Calculated properties

Crystal	Symmetry	Case	lab value	Method	Remark	Result
K3Nb2AsSe11	Cc	-	volume 27.76 Å³/atom (diffraction)	r2SCAN+rVV10	-	volume per atom 28 Å^3/atom
Na2O2	P-62m	-	formation enthalpy -504.6 kJ/mol (298 K)	BEEF-vdW, with its ensemble's spread	-	formation energy per atom -1.1 eV atom⁻¹
C40 CrSi2	No. 180	-	smallest direct gap 0.67 eV (optical absorption)	GGA-PBE	-	calculated minimum vertical gap between the valence and conduction bands 0.52 eV
KBaB5O9	P21/c	-	-	HSE	-	cell length a 6.691 angstrom; unit cell dimension b 14.591 angstrom; cell parameter along the c axis 8.587 angstrom; unit-cell angle β 104.53 deg
chalcopyrite AgFeSe2	I-42d	-	-	B3LYP	-	volume per atom 26 Å^3/atom
HgCr2S4	Fd-3m	-	a = 10.237 Å (spinel)	PBE+D3	D3 may have made this false	cell length a 10.208 angstrom
δ-AuSn	P63/mmc	-	a = 4.314, c = 5.512 Å (NiAs type)	GGA-PBEsol	-	cell length a 4.331 angstrom; cell parameter along the c axis 5.557 angstrom
rock-salt CsF	Fm-3m	-	bulk modulus 23.5 GPa (rock-salt)	PBE+D3	-	incompressibility 23 GPa
GdPd	No. 63	-	-	PBE+D3	in its own antiferromagnetic order	net spin moment 0.0 Bohr magnetons per atom
LaPO4	No. 14	-	shear modulus 53 GPa (monazite), Young's modulus 133 GPa (polycrystal), Poisson's ratio 0.28 (monazite)	r2SCAN+D4	-	shear modulus of a randomly oriented polycrystal 55.3 GPa; effective isotropic Young modulus Y 144 GPa; Poisson coefficient ν in the isotropic approximation 0.300; C11 259 GPa; C12 75.0 GPa; C13 71.9 GPa
anglesite (PbSO4)	Pnma	-	static permittivity 14.3 (293 K, at 10 kHz)	r²SCAN	-	static dielectric constant ε0 43
AsI3	No. 148	-	formation enthalpy -56.9 kJ/mol (298 K)	HSE	-	formation energy per atom -0.2 eV atom⁻¹
PtCu3	No. 221	-	formation enthalpy -43.19 kJ/mol, or -0.1119 eV/atom (powder, direct synthesis calorimetry)	revTPSS	-	formation energy per atom -0.1 eV atom⁻¹
rutile TiO2	No. 136	geometry optimized with r2SCAN	band gap 3.0 eV (rutile, bulk)	DD-RSH-CAM	-	calculated band gap 4.0 eV
zircon ErVO4	-	-	C11 256.6 GPa (Brillouin scattering), C12 53 GPa (Brillouin scattering), C13 79 GPa (Brillouin scattering)	revPBE+D3	-	shear modulus of a randomly oriented polycrystal 52.2 GPa; effective isotropic Young modulus Y 139 GPa; Poisson coefficient ν in the isotropic approximation 0.332; C11 256 GPa; C12 50.6 GPa; C13 85.3 GPa
spinel NiCr2O4	No. 227	-	C44 83.5 GPa (spinel)	B3LYP	-	C33 247 GPa; C44 83.9 GPa; C66 83.9 GPa
scheelite-type PbWO4	No. 88	-	electronic permittivity 4.3 (single crystal, in the basal plane, 293 K, infrared reflectivity oscillator fit)	HSE06+D3	D3 may have made this false	electronic contribution to the dielectric constant 4.39
PdCrO2	R-3m	-	-	revPBE+D3	in its own antiferromagnetic order	net spin moment 0.0 Bohr magnetons per atom
defect chalcopyrite ZnGa2Se4	I-4	-	-	r2SCAN+D4	-	volume per atom 24 Å^3/atom
1T-HfTe2	P-3m1	-	a = 3.95, c = 6.69 Å (1T)	r2SCAN+D4	-	cell length a 3.992 angstrom; cell parameter along the c axis 6.844 angstrom
CoB	Pnma	-	volume 7.86 Å³/atom (diffraction)	PBE+D3	-	volume per atom 8 Å^3/atom
Cu2Sb	P4/nmm	-	formation enthalpy -11.7 kJ/mol, or -0.0404 eV/atom (298 K)	BLYP	-	formation energy per atom 0.1 eV atom⁻¹
B11 ZrAg	P4/nmm	-	a = 3.471, c = 6.603 Å (B11)	HSE06+D3	-	cell length a 3.418 angstrom; cell parameter along the c axis 6.494 angstrom
marcasite FeTe2	-	-	-	r2SCAN+D4	-	net spin moment 0.0 Bohr magnetons per atom